First-principles data

* NbLi₂OF₅ [P3₁, No. 144]: DFT-LDA hole eff. mass (directional harmonic avg.) 3.223 m_0
* trigonal Se: PBE+SOC calculated smallest direct gap 0.354 eV; vs expt.: smallest direct gap 1.95 eV (at an unstated temperature)